r2SCAN run on Au2SiO3 [P212121] finished: ρ = 9.12 g/cm³, signed distance to the hull of all other phases (positive above) = 207 meV per atom, E_coh per atom = 4.65 eV atom⁻¹
r2SCAN run on Bi₂Ge₂Se₅ [P3̄m1] finished: splitting between the spin-up and spin-down conduction band minima = 0.00 eV, vertical energy gap from the conduction band edge to the next band up = 0.68 eV, closest approach in energy of the top valence band to the next lower band around the VBM = 0.54 eV, minimum eigenvalue of the hole effective-mass tensor = 0.13 m_e, hole effective mass in the heaviest direction = 0.35 m_e, energy separation between the VBM and the opposite-spin valence band edge = 0.00 eV
r2SCAN+rVV10 run on wurtzite-stannite copper zinc silicon selenide finished: formation energy from the elements = -0.48 eV atom⁻¹
r2SCAN run on CaY2O4 [Pnma], (010) surface, against: GaN finished: semilocal ionisation potential IP = E_vac − EV = 4.56 eV, electron affinity χ from a semilocal functional = 0.30 eV
HSE06 run on ordered AgAlTe₀.₅S₁.₅ [C2] finished: theoretical smallest direct gap = 2.64 eV, theoretical fundamental gap including spin–orbit effects = 2.53 eV
HSE06 run on InV₃O₉ [C2/c] finished: HSE06 Fermi surface complexity factor for electrons = 1.4, smallest principal electron effective mass (HSE06) = 2.59 m_e, HSE06 conduction-band effective mass in the heavy-mass direction = 6.72 m_e, HSE06 minimum direct CB1–CB2 splitting near the CBM = 0.12 eV, assured n-type complexity factor calculated with the HSE06 hybrid functional = 1.4, assured conduction-band density of states effective mass at the HSE06 level = 4.56 m_e
r2SCAN+U run on Mg₂Mn(PO₄)₂ [P2₁/c], neutral O monovacancy (VO), O-rich conditions finished: ΔEf = 5.12 eV
r2SCAN run on KLiZnP2O7 [P21/c] finished: bulk modulus B0 = 47 GPa
r2SCAN+rVV10 run on Ba2RhZn [P63/mmc] finished: cell volume per atom = 35.0 A^3/atom
r2SCAN+rVV10 run on Pt₃TlAs (001) surface [P4mm] finished: surface energy per unit area = 0.81 J/m2
r2SCAN run on Ti5VC4 [C2/m], dilute N solute finished: solution energy of N on the C site = -3.75 eV, E_sol(N_C) at the solubility limit = 0.23 eV, change in supercell volume on replacing one carbon atom with nitrogen = -1.6 Å3
DD-r2SCANH with spin-orbit coupling run on AgGa₂AsSe₂ [I4̄m2] finished: theoretical band gap Eg = 0.83 eV
the study of a molecule's splitting in DFT (r2SCAN, on a path from the gas that only a learned potential relaxed) run on Nd₃MgIn₂ (112̄0) surface [P3̄m1] (remark: on (11−20)) finished: r²SCAN barrier height Eb for dissociative chemisorption of gaseous H₂ = 0 eV
r2SCAN run on Ba24NbMo7O48 [P1] finished: formation energy from the elements = -2.82 eV atom⁻¹
r2SCAN run on Rh₂Ga₅ [C2/c] finished: ρ = 8.28 g/cm³, signed distance to the hull of all other phases (positive above) = 11 meV per atom, E_coh per atom = 4.06 eV atom⁻¹, total density of states (TDOS) at EF = 0.21 per eV per atom
r2SCAN run on NiRh₃Zn₄ [P4/mmm] finished: formation energy from the elements = -0.40 eV atom⁻¹
LDA run on Ti3Ru [Immm], (013) surface finished: WF = 3.95 eV
DD-r2SCANH with spin-orbit coupling run on Rb2Pb2Se3 [C2/c] finished: difference between the lowest direct and fundamental band gaps (E_dir − Eg) in DD-r2SCANH = 0.10 eV
DD-r2SCANH with spin-orbit coupling run on triclinic zinc molybdate finished: difference between the lowest direct and fundamental band gaps (E_dir − Eg) in DD-r2SCANH = 0.07 eV
RPBE run on Sc₄Ge₃ (100) surface [I4̄3d] finished: RPBE molecular adsorption energy of CH₄ = -0.16 eV
HSE06 run on Ca₇ZnSn₁₆O₄₀ [Fmm2] finished: cell volume per atom = 14.0 A^3/atom
r2SCAN run on PbBiNi₂O₆ [R3] finished: cell volume per atom = 11.8 A^3/atom
r2SCAN+rVV10 run on KTlGeTe₅ (112) surface [I4/mcm] finished: surface energy per unit area = 0.39 J/m2
r2SCAN run on Hf₂Mo₃Si₄ [P4₁2₁2] finished: cell volume per atom = 15.4 A^3/atom
r2SCAN+rVV10 run on Bi2AsTe [R-3m], (11-20) surface finished: WF = 4.15 eV
RPBE run on Hf3TiC4 [Pm-3m], (100) surface finished: RPBE molecular adsorption energy of N₂ = -0.11 eV
r2SCAN+U run on LaY15Mo16O48 [Cm], (021) surface finished: surface energy per unit area = 1.61 J/m2
r2SCAN run on Rh₂Sn [Pnma] finished: cell volume per atom = 15.7 A^3/atom [measured: volume = 15.94 Å³/atom (diffraction)]
r2SCAN+rVV10 run on ordered Sn₀.₅Ge₀.₅O₂ [Cmmm] finished: bulk modulus B0 = 236 GPa
r2SCAN run on CaAu3Ga3 [P21/m], interstitial S finished: change in the cell's net magnetic moment due to a single sulfur interstitial = 0.00 Bohr magnetons
r2SCAN run on Zr₇TaC₈ (100) surface [Fm3̄m] finished: surface energy per unit area = 1.68 J/m2
r2SCAN, with the LDA for the positron run on ScNi₅ [F4̄3m] finished: bulk positron lifetime = 109 ps